First-principles data

L12 Pt3Sn in Pm-3m was studied in PET-OMAD-S (machine-learned potential), where its lowest zone-centre optic mode frequency (negative when imaginary) equals 91.89 1/cm.

LiNO3 in R-3c (-0.5% uniaxial strain along [11-20]) was studied in DFT (PBEsol), where its lowest zone-centre optic mode frequency (negative when imaginary) equals 132.1 1/cm, its direction-averaged optical dielectric constant equals 2.717 and its long-wavelength index of refraction (isotropic average) equals 1.648. Measurements on unstrained LiNO3 (trigonal, R-3c) find a refractive index of 1.435 (at 589 nm, least principal value).

tetragonal PbSnGe₂ in P4̄m2 was studied in PET-OMat-S (machine-learned potential), where its lowest zone-centre optic mode frequency (negative when imaginary) equals 35.29 1/cm.

Within PET-OMat-S (machine-learned potential), rhombohedral nickel monoaluminide (NiAl) in R3̄m ((0001) biaxial strain, ε = +0.8%) is found to have a lowest zone-centre optic mode frequency (negative when imaginary) of 194.1 1/cm.

Within MACE-MPA-0 (machine-learned potential), rhodochrosite (manganese carbonate) is found to have a lowest zone-centre optic mode frequency (negative when imaginary) of 140.9 1/cm.

hexagonal tantalum phosphide (TaP) in P6̄m2 ((0001) biaxial strain, ε = -1.2%) was studied in DFT (PBE), where its lowest zone-centre optic mode frequency (negative when imaginary) equals 333.9 1/cm.

Within PW91, an atomically thin sheet of tin disulfide (SnS₂) (isotropic in-plane strain of +3%) is found to have a lowest zone-centre optic mode frequency (negative when imaginary) of 182.5 1/cm.

cubic perovskite yttrium orthoaluminate was studied in DFT (PBE), where its lowest zone-centre optic mode frequency (negative when imaginary) equals -97.37 1/cm.

rhombohedral Co₃PtSi₄ in R3 was studied in PET-OMat-S (machine-learned potential), where its lowest zone-centre optic mode frequency (negative when imaginary) equals 99.47 1/cm.

orthorhombic HfSnO₄ in Cmmm was studied in DFT (PBEsol), where its lowest zone-centre optic mode frequency (negative when imaginary) equals 119.2 1/cm and its direction-averaged optical dielectric constant equals 4.523.

Within PET-MAD-S 1.6+D3(BJ) (machine-learned potential), an atomically thin sheet of arsenic tritelluride (As₂Te₃) (+0.75% uniaxial strain along the shortest lattice vector) is found to have a lowest zone-centre optic mode frequency (negative when imaginary) of 24.74 1/cm.

Within PBE+D3(BJ), H2CdO2 in P-3m1 (-0.5% uniaxial strain along [0001]) is found to have a lowest zone-centre optic mode frequency (negative when imaginary) of 233.2 1/cm, a direction-averaged optical dielectric constant of 3.543, a long-wavelength index of refraction (isotropic average) of 1.882 and a birefringence Δn (n_e − n_o) of -0.209. Measurements on unstrained H2CdO2 (P-3m1) find a refractive index of 1.7 (at 589 nm, least principal value).

tetragonal C₃Si in P4̄m2 ((001) biaxial strain, ε = -2%) was studied in DFT (PBEsol), where its lowest zone-centre optic mode frequency (negative when imaginary) equals 470.5 1/cm and its direction-averaged optical dielectric constant equals 7.283.

Within MACE-MPA-0 (machine-learned potential), rhombohedral ScLa₂InO₆ in R3 is found to have a lowest zone-centre optic mode frequency (negative when imaginary) of 104.2 1/cm.

An atomically thin sheet of WVS₄ (isotropic in-plane strain of +2.4%) was studied in SevenNet-0 (machine-learned potential), where its lowest zone-centre optic mode frequency (negative when imaginary) equals 102.4 1/cm.

4H-SiC in P63mc (-2.4% biaxial strain in the (0001) plane) was studied in DFT (PBEsol), where its lowest zone-centre optic mode frequency (negative when imaginary) equals 187.3 1/cm and its direction-averaged optical dielectric constant equals 7.140. As measured, unstrained SiC (4-layer polytype, P63mc) has an electronic permittivity of 6.78 (along c, fit to measured refractive indices).

Al3InN4 in Pm-3m (at 6 GPa) was studied in DFT-LDA, where its lowest zone-centre optic mode frequency (negative when imaginary) equals 193.7 1/cm and its direction-averaged optical dielectric constant equals 5.823.

orthorhombic TaNbW₂S₈ in Pmm2 was studied in GFN1-xTB (tight binding), where its lowest zone-centre optic mode frequency (negative when imaginary) equals 10.01 1/cm.

Ti2TaMoAl12 in P4/mmm was studied in PET-OMat-S (machine-learned potential), where its lowest zone-centre optic mode frequency (negative when imaginary) equals 72.67 1/cm.

Within DFT (PBEsol), TiSi in Cmmm (-1% uniaxial strain along [001]) is found to have a lowest zone-centre optic mode frequency (negative when imaginary) of 155.7 1/cm.

rhombohedral SnSiO₃ in R32 was studied in MACE-MPA-0 (machine-learned potential), where its lowest zone-centre optic mode frequency (negative when imaginary) equals -65.08 1/cm.

AuCu2I3 in P3m1 was studied in PET-OMAD-S (machine-learned potential), where its lowest zone-centre optic mode frequency (negative when imaginary) equals 14.73 1/cm.

Within PET-MAD-S 1.6+D3(BJ) (machine-learned potential), trigonal Zn₂NCl in P3m1 ((0001) biaxial strain, ε_∥ = +2%, ε_⊥ = 0) is found to have a lowest zone-centre optic mode frequency (negative when imaginary) of 81.50 1/cm.

trigonal Si₃As₄ in P31c was studied in PET-MAD-S 1.6+D3(BJ) (machine-learned potential), where its lowest zone-centre optic mode frequency (negative when imaginary) equals 58.91 1/cm.